First-principles data

Q: What does r²SCAN+SOC give for Ca4Cu3Ag3Ga2 (R-3m) (2 + 2 superlattice)?
A: The theoretical band gap is 0.00 eV.

Task: estimate the DFT-HSE06 result for Pb2Sb2O4ICl (Amm2).
Answer: theoretical band gap 2.81 eV

Task: estimate the DD-r²SCANH result for Rb2Al2BiAsH2 (Pm) (3 + 3 superlattice).
Answer: theoretical band gap 2.22 eV

Experimentally, AgScO2 (R-3m) has an optical gap of 3.8 eV (powder, diffuse reflectance).
Task: estimate the AK13 result for 3R-AgScO2.
Answer: theoretical band gap 2.80 eV